formula, symmetry, system, experiment, method, remark, result
B₃Al₂As₅, C2, -, -, PBE, -, average distance from the As site to its first coordination shell 2.133 Å
intermetallic TiCuAl₂, Imm2, -, -, PET-OMat-S (machine-learned potential), -, G_VRH 50.51 GPa; Hill-averaged Young's modulus 130.2 GPa; ν_VRH 0.289; polycrystalline longitudinal elastic wave velocity vl 6.124 km s⁻¹; polycrystalline transverse sound velocity 3.338 km s⁻¹; Debye temperature from elastic constants 448.0 K
CaCuGeSe₃, P6̄, -, -, r2SCAN, -, density of states N(E) averaged over approximately EF ± 0.2 eV 0.298 states/eV per atom
HfSnS₂Se₂, -, ultrathin sheet, -, AM05, doubtful: it includes the strain energy of another functional's geometry, enthalpy of formation -0.88 eV/atom
NaNiO2, P-1, -, "NaNiO2 (monoclinic Jahn-Teller distorted layered structure, C2/m): ordered moment 1 μB (powder, for Ni, neutron diffraction)", r²SCANh, -, maximum spin magnetic moment on a single atom 0.906 μB
NiCu2Zn, P4/mmm, -, -, PBE, -, density of states N(E) averaged over approximately EF ± 0.2 eV 0.289 states/eV per atom; mean Fermi speed 6.238 10⁵ m/s
ZnBiSbTe₄, -, ultrathin sheet, -, PBEsol, -, ionization potential 4.77 eV
niobium hafnium oxide Nb₃HfO₈, C222, -, -, PBEsol, -, enthalpy of formation -2.81 eV/atom
TlSbS2, R-3m, -, TlSbS2 (P-1): volume 26.66 Å³/atom (diffraction), PET-OMat-S (machine-learned potential), -, volume 26.3 A^3/atom
SbVSe4, P-6m2, -, -, r²SCAN+rVV10, -, volume 23.4 A^3/atom
Y2TaNbO8, P-4m2, -1% biaxial strain in the (100) plane, -, HSE06@PBE, -, theoretical bandgap energy 3.88 eV
HfSi₄C₃Ge₂, R3m, -, -, LDA, -, density of states N(E) averaged over approximately EF ± 0.2 eV 0.282 states/eV per atom
Mo4IrPt2Ag, Pmm2, +1.5% biaxial strain in the (001) plane, -, r2SCAN, -, d_max from Ir to its first coordination shell 2.794 Å; out-of-plane strain normal to (001) -1.075 %
rock-salt HfN, Fm-3m, -3% uniaxial strain along [001], -, SevenNet-0 (machine-learned potential), without LO-TO splitting, maximum zone-center phonon frequency (no LO-TO splitting) 411 1/cm
VAsCl, P3m1, +3% biaxial strain in the (0001) plane, -, r2SCAN, -, magnetic moment 0.32 μB/atom
ordered Cd₀.₅Zn₀.₅S, R3m, "biaxial ε∥ = -3%, (0001) plane", -, PBE, -, out-of-plane strain normal to (0001) 2.144 %
gallium indium arsenide Ga₅InAs₆, P3m1, -, -, PET-OMat-S (machine-learned potential), -, second-order elastic constant C44 30.51 GPa; ν_VRH 0.247; Vickers hardness (empirical model) 5.148 GPa; polycrystalline longitudinal elastic wave velocity vl 4.465 km s⁻¹; polycrystalline transverse sound velocity 2.587 km s⁻¹; Debye temperature from elastic constants 293.1 K
iron gallium oxide Fe₂GaO₄, Imma, "biaxial ε∥ = +1%, (100) plane", "unstrained Fe2GaO4 (spinel, Fd-3m): saturation moment per atom 0.667 μB (slowly cooled)", PBEsol, -, magnetic moment 0.08 μB/atom
ideal beta-cristobalite GeO2, Fd-3m, -2% biaxial strain in the (110) plane, -, PBEsol, doubtful, energy relative to the unstrained structure 9.250 meV per atom
ordered Cd₀.₅Zn₀.₅Se, P3m1, "biaxial ε∥ = +1%, (0001) plane", -, PBEsol, -, out-of-plane strain normal to (0001) -0.724 %
magnesium osmium hydride Mg₂OsH₆, Fm3̄m, "biaxial ε∥ = +3%, (111) plane", -, GW (G₀W₀@PBE), -, theoretical bandgap energy 4.54 eV
lithium aluminium chloride (LiAlCl₄), P4̄2c, -, -, PBEsol, -, crystallographic density Dx 1.838 g/cm^3; mean NN distance 2.191 Å; unit cell dimension a 5.658 Å; lattice parameter c 9.917 Å; mean bond length between the Li site and its 4 nearest neighbours 2.383 Å
NaLiSO4, P63, -, "NaLiSO4 (P31c): volume 11.83 Å³/atom (296 K, diffraction)", PBE, -, volume 13.4 A^3/atom
Ti₄S₃Se₃Te₂, Pm, -, -, LDA, -, theoretical bandgap energy 0.00 eV
CuPt-ordered InAs₀.₅Sb₀.₅, R3m, "biaxial ε∥ = -1.5%, (101̄0) plane", -, PBEsol, -, energy relative to the unstrained structure 3.894 meV per atom; mean biaxial stress (tension positive) -1.341 GPa
ordered In₀.₅Ga₀.₅N, Cm, "ε_[100] = +0.8%, uniaxial", -, PBE, -, conduction-band effective mass 0.05 m0
LiNi₂SbO₄, P4/nmm, -, -, PBE+U, -, magnetic moment 0.00 μB/atom
AlAg, C2/m, -, AlAg (R-3m): volume 17.18 Å³/atom (diffraction), PET-OMat-S (machine-learned potential), -, volume 17.9 A^3/atom
intermetallic YSn₃, Fm3̄m, 3 GPa, -, PET-OMat-S (machine-learned potential), without LO-TO splitting, maximum zone-center phonon frequency (no LO-TO splitting) 116 1/cm
Ti₂HfCN₂, P3m1, "-4.5% (112̄0) biaxial strain, out-of-plane dimension fixed", -, PBEsol, -, density of states N(E) averaged over approximately EF ± 0.2 eV 0.310 states/eV per atom; energy relative to the unstrained structure 100.3 meV per atom; mean biaxial stress (tension positive) -38.34 GPa
aluminium bromide (AlBr₃), -, ultrathin sheet, -, PBEsol, -, theoretical Eg (direct) 4.107 eV
ordered ZnS₀.₅Se₀.₅, P3m1, "P3m1 ordering, 38% unlike pairs", -, PBE, -, enthalpy of formation -0.74 eV/atom